Simulation summary

According to r2SCANh, titanite-type CaSi2O5 in C2/c has a volume of 10 Å³ per atom. When it is measured, the volume is 10.00 Å³/atom (diffraction).
According to r2SCAN+rVV10, AlB2-type magnesium diboride in P6/mmm has a volume of 10 Å³ per atom. Experiment gives it a volume of 9.68 Å³/atom (diffraction).
At the r2SCAN+rVV10 level, kyawthuite (BiSbO4) in C2/c shows a volume of 13 Å³ per atom. As measured, BiSbO4 (C2/c) has a volume of 12.86 Å³/atom (293 K, diffraction).
At the vdW-DF3-opt2 level, melilite-type Sr2CdGe2OS6 shows a volume of 24 Å³ per atom.
At the rVV10 level, L12 Mn3Ir in Pm-3m shows a volume of 13 Å³ per atom.
According to HSE06+D3, tetragonal titanium beryllide has a volume of 8 Å³ per atom.
According to DFT-PBE, CaGa2O4 in Pna21 has a volume of 14 Å³ per atom. As measured, it has a volume of 12.69 Å³/atom (diffraction).
According to r2SCAN+D3, alpha-CsCl in Pm-3m has a volume of 35 Å³ per atom. In experiments on it, the volume is 35.04 Å³/atom (diffraction).